| Crystal | Space group | Case | Method | Volume [Å³ per atom] | experiment |
|---|---|---|---|---|---|
| Ni4CoPd2 | Imm2, orthorhombic | - | r²SCAN | 12 | - |
| HfCdN2 | I41/amd, tetragonal | - | r²SCAN | 13 | - |
| FeLaMg2Ba | P4/mmm, tetragonal | (001) biaxial strain, ε = +1% | PBEsol | 28 | - |
| hexagonal GaInO3 | - | - | PBEsol | 12 | volume = 11.42 Å³/atom (diffraction) |
| Ga3In2As2Sb3 | Imm2, orthorhombic | - | SevenNet-0 (machine-learned potential) | 30 | - |
| CuCaO2 | P21/m, monoclinic | at 2 gigapascals | HSE06 | 12 | - |
| Kr | Fm-3m | - | r2SCAN+D3(BJ) | 46 | - |
| MgHg3CdTe5 | R3m, rhombohedral | - | r²SCAN | 35 | - |
| WScF6 | Fm-3m, cubic | - | PET-MAD-S 1.6 (machine-learned potential) | 17 | - |
| Co2BiO6 | P-31m | - | r²SCAN | 11 | - |
| NbTaTe | P4mm, tetragonal | - | rVV10 | 22 | - |
| Nb2As2P | Cm | - | r²SCAN | 18 | - |